We ran vdW-DF-cx on CuCo2GaTe4 (I-42m) (remark: not the ground state; doubtful) and found that its average volume per atom is 24.7 Å³ per atom. We ran r2SCAN+rVV10 on As2 Bi1 In1 Se2 Te4 (Pm) and found that its average volume per atom is 29.3 Å³ per atom. We ran EAM (force field) on Co1 Ni5 Pd1 Pt1 (P4/mmm) and found that its average volume per atom is 11.8 Å³ per atom. When Co2 Fe6 Mn3 Ni4 (P-1) is calculated with PBEsol (remark: doubtful), the average volume per atom is 10.3 Å³ per atom. When LiMgCu12Al2 (Imm2) (+1.6% biaxial strain in the (010) plane) is calculated with PET-OMat-S (machine-learned potential), the average volume per atom is 12.7 Å³ per atom. We ran r2SCAN on Al1 O3 Sb1 (Cm) and found that its average volume per atom is 11.9 Å³ per atom. We ran r2SCAN on Al1 Ga1 In2 Se4 (I-4) and found that its average volume per atom is 27.9 Å³ per atom. When Sc1 Ta5 (P-62m) (pressure: 1 GPa) is calculated with PET-OMAD-S (machine-learned potential), the average volume per atom is 18.4 Å³ per atom. When P (R-3m) is calculated with LDA, the average volume per atom is 21.5 Å³ per atom. Experimentally, P (Cmce) has a volume of 19.03 Å³/atom (293 K, diffraction). When Au3 Ca2 Ga2 Pd1 (P3m1) is calculated with MACE-MPA-0 (machine-learned potential), the average volume per atom is 20.8 Å³ per atom. We ran SevenNet-0 (machine-learned potential) on Ir5Ni (Cmmm) and found that its average volume per atom is 14.0 Å³ per atom. When Al2 Cd1 Hf1 O6 (P-6m2) is calculated with LDA, the average volume per atom is 11.8 Å³ per atom.